Simulation summary

PBEsol predicts that MgPd<sub>2</sub>Zn (P4/mmm) has an E<sub>form</sub> of -0.6 eV/atom.

PBEsol gives Cu<sub>2</sub>ZnSnS<sub>2</sub>TeSe (Cm) an E<sub>form</sub> of -0.4 eV/atom.

r2SCAN predicts that La<sub>2</sub>Ir<sub>2</sub>Ni (Immm) (biaxially strained by +1.5% in the (001) plane) has a unit-cell edge length a of 4.342 angstrom, a lattice constant b of 5.760 angstrom, a c of 8.535 angstrom, a D<sub>calc</sub> of 11.22 g/cm3, an average distance from each atom to its closest neighbor of 2.720 angstrom and a shortest Ni nearest-neighbour distance of 2.576 angstrom.

HSE06 predicts that AlN (P4<sub>2</sub>/mnm) (pressure: 6 GPa) has a calculated minimum vertical band gap of 5.423 eV. Experimentally, AlN (F-43m) has a smallest direct gap of 5.93 eV (film, spectroscopic ellipsometry).

PBEsol predicts that InGa<sub>2</sub>BN<sub>4</sub> (Pm) (remark: without LO-TO splitting) has a highest-frequency Γ mode without LO–TO splitting of 914 cm-1.

r2SCAN predicts that AlB2 (P6/mmm) (-1% uniaxial strain along [0001]) has a lowest optical-branch frequency at the BZ center (negative for an imaginary mode) of 313.5 cm-1.

PBEsol predicts that TlHfS<sub>2</sub>Cl (P2<sub>1</sub>/m) (uniaxial strain ε = -3% along [010]) (remark: doubtful) has a relative permittivity ε<sub>r</sub> (electronic contribution, averaged over directions) of 7.490 and a n<sub>avg</sub> (long-wavelength limit, mean over directions) of 2.737.

GW (G₀W₀@PBEsol) gives Ga7NP6 (I-4m2) a calculated energy band gap of 1.5 eV.

PBEsol gives In<sub>4</sub>Al<sub>3</sub>P<sub>6</sub>Bi (Cm) (remark: without LO-TO splitting) a highest-frequency Γ mode without LO–TO splitting of 426 cm-1.

PBEsol gives Hg<sub>3</sub>Zn<sub>5</sub>S<sub>5</sub>Se<sub>3</sub> (P3m1) a Voigt–Reuss–Hill shear modulus of 22.17 GPa, a Young's modulus E in the Hill approximation of 59.63 GPa, a C11 of 90.30 GPa, a C12 of 48.17 GPa, a C13 of 45.11 GPa and a C33 of 123.1 GPa.

PBEsol gives half-Heusler HfPtGe (F-43m) (remark: without LO-TO splitting) a highest-frequency Γ mode without LO–TO splitting of 182 cm-1.

DD-PBE0 predicts that RbK4AuSb2 (R-3m) has a calculated energy band gap of 1.6 eV.

TASK predicts that Sr<sub>2</sub>CrNbO<sub>6</sub> (C2/m) (pressure: 6 GPa) (remark: not the ground state) has a magnetization M of 0.3 μ_B/atom.

r2SCAN predicts that Rb<sub>5</sub>AuI<sub>4</sub> (I4/mmm) (biaxially strained by +0.5% in the (001) plane) has a unit-cell edge length a of 5.213 angstrom, a c of 36.56 angstrom, a D<sub>calc</sub> of 3.784 g/cm3, an average distance from each atom to its closest neighbor of 3.624 angstrom, a shortest I nearest-neighbour distance of 3.624 angstrom and a longest center-to-vertex distance in the I coordination polyhedron of 3.727 angstrom.

r2SCAN+D4 predicts that SrCu<sub>2</sub>O<sub>2</sub> (I4<sub>1</sub>/amd) (uniaxial strain ε = +1% along [001]) has a static relative permittivity of 13.

PBEsol gives Ta<sub>7</sub>Cr (Cmmm) (remark: without LO-TO splitting) a highest-frequency Γ mode without LO–TO splitting of 210 cm-1.